* monoclinic SrPb5Te6 in No. 12: HSE formation energy -0.71 eV per atom
* 2H-WSe2, strained +3% in shear between [11-20] and [0001]: GFN1-xTB (tight binding) (remark: doubtful: it relaxed to a cell whose proportions differ from the given one's by over 8%) computed lowest direct bandgap 1.968 eV; vs observed: WSe2 (P63/mmc): smallest direct gap 1.69 eV (as the energy of the A exciton, extrapolated to 0 K, by reflectance contrast spectroscopy, on a flake 20 nm thick)
* orthorhombic Cd3ZnTe4 in No. 25: PET-MAD-S 1.6 (machine-learned potential) volume per atom 33.4 Å³ per atom
* ScSb in P63/mmc, at 2 GPa: r2SCAN+rVV10 volume per atom 25.1 Å³ per atom; vs observed: ScSb (Fm-3m) at ambient pressure: volume 25.14 Å³/atom (diffraction)
* NiTe2 in Pa-3: GGA-PBEsol volume per atom 21.0 Å³ per atom; vs observed: NiTe2 (P-3m1): volume 22.94 Å³/atom (diffraction)
* orthorhombic Sc4Ag4Al3In in No. 44: GGA-PBEsol (remark: doubtful: it relaxed to a cell whose proportions differ from the given one's by over 8%) electronic density of states near the Fermi level (within about 0.4 eV) 0.684 states/eV per atom, isotropic shear modulus μ (Hill approximation) 49.89 GPa, Young's modulus (Voigt–Reuss–Hill average) 126.4 GPa, max. Γ phonon freq. (computed cell) 312.5 cm^-1, enthalpy of mixing ΔH_mix from the P-6m2 end members ScAgIn and ScAgAl 2.634 meV/atom, Hill-averaged Poisson ratio 0.267
* tetragonal SrCoZn6 in No. 123: LDA electronic density of states near the Fermi level (within about 0.2 eV) 0.685 states/eV per atom, maximum local spin moment 0.001 Bohr magnetons
* tetragonal Hf3Ru2Pt in No. 123: r²SCAN formation energy -0.88 eV per atom
* Ta5Mo in C2/m, on the lattice of V5Mo: HISS (remark: doubtful: it relaxed to a cell whose proportions differ from the given one's by over 8%) computed E_g 0.00 eV
* orthorhombic Ba3Ca in No. 65: r2SCAN+SOC computed E_g 0.00 eV
* Zn2Al in P-3m1: HSE (remark: doubtful: it includes the strain energy of another functional's geometry) formation energy 0.04 eV per atom
* tetragonal Sn3Ge in No. 115: HSE volume per atom 31.9 Å³ per atom
* trigonal AgRhS2 in No. 164: SG4 volume per atom 16.4 Å³ per atom
* orthorhombic LuFBr2 in No. 71: r2SCAN+D3(BJ) volume per atom 27.3 Å³ per atom
* LaTiO in P4/nmm: MACE-MPA-0 (machine-learned potential) isotropic shear modulus μ (Hill approximation) 43.27 GPa, Young's modulus (Voigt–Reuss–Hill average) 114.0 GPa, elastic constant C11 170.3 GPa, elastic constant C12 96.69 GPa, elastic constant C13 68.47 GPa, elastic constant C33 141.8 GPa
* monoclinic Cu2MgSiSe2Te2 in No. 5: GGA-PBEsol electron band mass 0.10 mₑ